Simulation summary

| Compound | Space group | Case | Functional | Remark | Result | experiment |
|---|---|---|---|---|---|---|
| trinickel diborate kotoite | - | - | GGA-PBEsol | of the electrons alone, at long wavelengths | refraction index 2.73; birefringence 0.195 | - |
| corundum-type Mg4Nb2O9 | - | - | r2SCAN+D4 | - | formation enthalpy -3.05 eV atom⁻¹ | formation enthalpy -4424 kJ/mol (powder, DSC heat of reaction of MgO with Nb2O5) |
| Na2MnGe2Se6 | I4/mcm | - | r²SCAN | - | cell parameter a 7.856 Å; lattice parameter c 19.118 Å | a = 7.772, c = 19.077 Å (153 K, diffraction) |
| Heusler Rh2CuSn | Fm-3m | - | r2SCAN+rVV10, corrected for spin-orbit coupling | - | formation enthalpy -0.38 eV atom⁻¹ | - |
| chalcopyrite-type zinc germanium diphosphide | - | r2SCAN-optimized structure | AFQMC, under hydrostatic pressure | in a supercell of 8 atoms, carried to the infinite crystal by the RPA | compression modulus 86 GPa | bulk modulus 79 GPa (energy-dispersive x-ray diffraction in a diamond anvil cell) |
| Zr2InC MAX phase | P63/mmc | - | vdW-DF-cx | - | compression modulus 127 GPa | bulk modulus 127 GPa (211 MAX phase, hexagonal, powder, high-pressure XRD in DAC) |
| Mn5Si3O12 | Ia-3d | - | r2SCAN+rVV10 | - | V/N 10.2 Å3/atom | volume 10.40 Å³/atom (diffraction) |
| LuCd4O(BO3)3 | Cm | - | GGA-PBE | - | formation enthalpy -2.00 eV atom⁻¹ | - |
| chalcopyrite zinc silicon diarsenide | I-42d | - | GGA-PBEsol | - | calculated energy band gap 1.03 eV | band gap 1.7 eV |
| LiNO3 | R-3c | - | DFT-LDA | - | V/N 8.7 Å3/atom | - |
| B2 HoRh | - | - | vdW-DF3-opt2 | 4f moments left out | spin contribution to the Rh magnetic moment 0.00 μB | - |
| A15 triniobium germanide | - | - | optB88-vdW | - | magnetic moment per atom 0.00 μB/atom | - |
| KV4O10 | Cmcm | - | r2SCAN+U | without LO-TO splitting | highest optical phonon frequency at Γ 1078 1/cm | - |
| 1T-platinum disulphide | P-3m1 | geometry: r2SCAN-rVV10 | RPA | - | cohesive energy E_coh 4.05 eV atom⁻¹ | cohesive energy 4.25 eV per atom (heats of formation) |
| kesterite CZGeS | I-4 | - | HSE | - | calculated direct band gap 2.00 eV | band gap 2.11 eV (10 K, optical transmission) |
| TbInO3 | P63cm | on the r2SCAN structure | HISS | 4f levels left out | calculated energy band gap 4.28 eV | - |
| inyoite (CaB3O3(OH)5·4H2O) | - | - | revPBE+D3 | - | formation enthalpy -1.51 eV atom⁻¹ | - |
| antifluorite dimagnesium germanide | - | - | PBE+D3 | - | aggregate shear modulus 46.7 GPa; effective isotropic Young modulus Y 109 GPa; ν_iso 0.168; elastic stiffness coefficient c11 117 GPa; elastic stiffness coefficient c12 23.9 GPa; elastic stiffness coefficient c13 23.9 GPa | shear modulus 46.8 GPa (Voigt average from measured stiffnesses), C11 118 GPa (single crystal, 298 K, adiabatic), C12 23 GPa |
| zincblende cadmium(II) selenide | - | - | r2SCAN0 | - | cell parameter a 6.111 Å | a = 6.04 Å (zincblende, 298 K) |
| Cu6Sn5 | C2/c | - | revPBE+D3 | - | elastic stiffness coefficient c33 156 GPa; elastic stiffness coefficient c44 38.6 GPa; elastic stiffness coefficient c66 47.1 GPa | - |
| rhodochrosite (manganous carbonate) | R-3c | - | revTPSS | - | cell parameter a 4.786 Å; lattice parameter c 15.630 Å | a = 4.74 Å (rhodochrosite) |
| full-Heusler Ni2TiSn | - | - | MACE-MPA-0 (a learned potential that was trained on PBE), at its own relaxed structure and not DFT's | - | formation enthalpy -0.43 eV atom⁻¹ | formation enthalpy -0.485 eV/atom (298 K, direct reaction calorimetry) |
| common salt | - | - | optB86b-vdW | - | TO phonon wavenumber at the Brillouin zone centre 174 1/cm | zone-centre TO phonon 165 cm⁻¹ (300 K, absorption spectra) |
| zero-dimensional perovskite tetracesium lead hexabromide | R-3c | geometry: r2SCAN-rVV10 | HSE | - | calculated energy band gap 4.73 eV | optical gap 3.6 eV (powder, 295 K, diffuse reflectance) |
| rhombohedral potassium iodate | - | - | GGA-PBEsol | - | ε(0) 10.7 | KIO3 (P1): static permittivity 10 (293 K, at 100 kHz) |
| Ce3Ga3Ge2O10S3 | P-62c | - | AM05 | - | V/N 15.4 Å3/atom | - |
| orthorhombic dicalcium germanide | - | - | PBE+D3 | - | cell parameter a 7.459 Å; length of lattice vector b 4.805 Å; lattice parameter c 8.958 Å | a = 7.734, b = 4.834, c = 9.069 Å (diffraction, on the paper's own axes) |
| titanium(III) nitride | - | - | GGA-PBE | - | aggregate shear modulus 187 GPa; effective isotropic Young modulus Y 459 GPa; ν_iso 0.226; elastic stiffness coefficient c11 583 GPa; elastic stiffness coefficient c12 127 GPa; elastic stiffness coefficient c13 127 GPa | shear modulus 210 GPa (polycrystal, 298 K), Young's modulus 350 GPa, Poisson's ratio 0.25, C11 625 GPa (cubic), C12 171 GPa (cubic) |
| tetragonal trizinc diphosphide | - | - | revPBE | - | cell parameter a 8.183 Å; lattice parameter c 11.551 Å | a = 8.1, c = 11.45 Å (tetragonal) |
| α-germanium(II) selenide | - | - | r²SCAN | of the electrons alone, at long wavelengths | refraction index 3.33; birefringence 0.249 | refractive index 4.25 (at 589 nm) |
| α-aluminum oxide hydroxide | - | - | r2SCAN+rVV10 | - | cell parameter a 9.398 Å; length of lattice vector b 2.837 Å; lattice parameter c 4.379 Å | a = 9.421, b = 2.845, c = 4.401 Å (diffraction, on the paper's own axes) |
| EuBiW2O9 | Pnma | r2SCAN-optimized structure | r2SCAN with independent particles and HSE06's gap, where absorption reaches 1 per μm | - | calculated optical bandgap 2.84 eV | - |